With hybrid DFT (HSE06), we obtain for Pb2K2O3 (R32, #155) a calculated least direct gap of 2.60 eV.
Calculations on Ti9Zr5S28 (P2/m, #10) with hybrid DFT (HSE06) yield a calculated least direct gap of 1.03 eV.
With r2SCAN+rVV10, we obtain for LaLiPo2 (P-3m1, #164) a calculated least direct gap of 1.65 eV.
With hybrid DFT (HSE06), we obtain for YSiB3O8 (P21/c, #14) a calculated least direct gap of 7.19 eV.
With hybrid DFT (HSE06), we obtain for SnMgLi2Te4 (I-4, #82) a calculated least direct gap of 2.19 eV.
With hybrid DFT (HSE06), we obtain for Al2HgS4 (I-4, #82) a calculated least direct gap of 3.28 eV.
Calculations on wolframite-type InVO4 (P2/c) with hybrid DFT (HSE06) yield a calculated least direct gap of 3.04 eV.
Calculations on BiCu2I2 (P-3m1) with r2SCAN+rVV10 yield a calculated least direct gap of 0.67 eV.
Calculations on Cs6OSe2 (Fm-3m, #225) with HSE06+D3 yield a calculated least direct gap of 3.03 eV, a density of 5.04 g/cm³ and an energy above competing phases of -17 meV/atom.
With hybrid DFT (HSE06), we obtain for Li4BH4Cl3 (Cc, #9) a calculated least direct gap of 7.65 eV.
Experimentally, GeSe (Pnma) has a smallest direct gap of 1.15 eV (single crystal, room-temperature absorption). With hybrid DFT (HSE06), we obtain for GeSe (Pmmn, #59) a calculated least direct gap of 0.29 eV.
With hybrid DFT (HSE06), we obtain for RbLiP (I4/mmm) a calculated least direct gap of 0.88 eV.